When thallium metal in #194 is calculated with PBE, the volume is 31.2 Å³/atom. When it is measured, the volume is 28.57 Å³/atom (297 K, diffraction).
We ran PET-OMat-S (machine-learned potential) on MoMnP₂ in #164 and found that its shear modulus (Hill average) is 105.5 GPa, its Young's modulus (Hill average) is 260.7 GPa, its elastic constant C11 is 218.7 GPa, its elastic constant C12 is 83.43 GPa, its elastic constant C13 is 157.6 GPa and its elastic constant C33 is 370.8 GPa.